Simulation summary

4Hb-tantalum disulfide, -0.5% biaxial strain in the (0001) plane / rVV10 (remark: without LO-TO splitting) / top zone-centre optical mode: 379 cm-1; vs expt.: unstrained TaS2 (2H, P63/mmc): highest zone-centre phonon 404 cm⁻¹ (single crystal, 300 K, Raman spectroscopy)
Ca2CdIBr5 (No. 8), +2.4% uniaxial strain along [010] / r2SCAN+D3(BJ) / d_max from Cd to its first coordination shell: 2.969 Å / average strain perpendicular to the loading direction: -0.662 %
YLaRu2Sn2 (No. 99) / DFT (PBEsol) / cell volume per atom: 23.3 Å^3/atom
Mg2SiO4 (I-42d) / revTPSS / calculated minimum vertical band gap: 4.644 eV; vs expt.: Mg2SiO4 (forsterite, Pnma): band gap 8.8 eV (298 K, approximate value)
InBAl6N8 (No. 156) / r2SCAN+SOC / calculated band gap: 1.49 eV
GaBP2 (No. 160) / r2SCAN+D3(BJ) / lattice constant a: 3.511 Å / unit cell dimension c: 17.55 Å / D_calc: 3.790 g/cm^3 / average nearest-neighbour interatomic distance: 2.067 Å / shortest P nearest-neighbour distance: 1.955 Å / d_max from P to its first coordination shell: 2.326 Å
Al4Sb3As (No. 221) / DFT (PBEsol) / highest Gamma-point phonon wavenumber of the calculated cell: 242.2 cm-1
Ta2Pt (No. 129) / DFT (PBEsol) / density of electronic states g(E) within roughly 0.4 eV on either side of the Fermi level: 0.782 states/eV per atom / highest Gamma-point phonon wavenumber of the calculated cell: 185.2 cm-1
ZrWMo (No. 107) / DFT (r2SCAN) / basal-plane ρλ: 7.304 10⁻¹⁶ Ω m² / ρλ product along [001]: 16.04 10⁻¹⁶ Ω m²
Zr2As (No. 129) / vdW-DF3-opt2 / density of electronic states g(E) within roughly 0.4 eV on either side of the Fermi level: 0.617 states/eV per atom
AgCuZnSiS4 (No. 82) / PET-OMAD-S (machine-learned potential) / Voigt–Reuss–Hill shear modulus: 27.90 GPa / E_VRH: 75.01 GPa / C11: 102.3 GPa / C12: 67.16 GPa / C13: 68.95 GPa / C33: 107.5 GPa
HfRu2Sn (No. 225), on the lattice of TiRu2Sn / DFT (r2SCAN) / average nearest-neighbour interatomic distance: 2.707 Å / average of the 8 shortest interatomic distances from the Hf site: 2.707 Å
CdHg5Te6 (No. 156) / Stillinger-Weber (force field) / lowest zone-centre optic mode frequency (negative when imaginary): 18.98 cm-1
In3Ga2As5 (No. 44) / DFT (PBEsol) / Voigt–Reuss–Hill shear modulus: 31.59 GPa / E_VRH: 80.64 GPa / isotropic Poisson ratio (VRH): 0.276 / empirically predicted hardness H_V: 4.770 GPa / isotropic aggregate V_P: 4.307 km/s / speed of sound (shear waves, polycrystal): 2.394 km/s
BaB2PbO6 (No. 148) / r2SCAN+rVV10 / calculated minimum vertical band gap: 3.070 eV
Ca2Al2O5 (Ima2) / r2SCAN+D4 (remark: without LO-TO splitting) / top zone-centre optical mode: 831 cm-1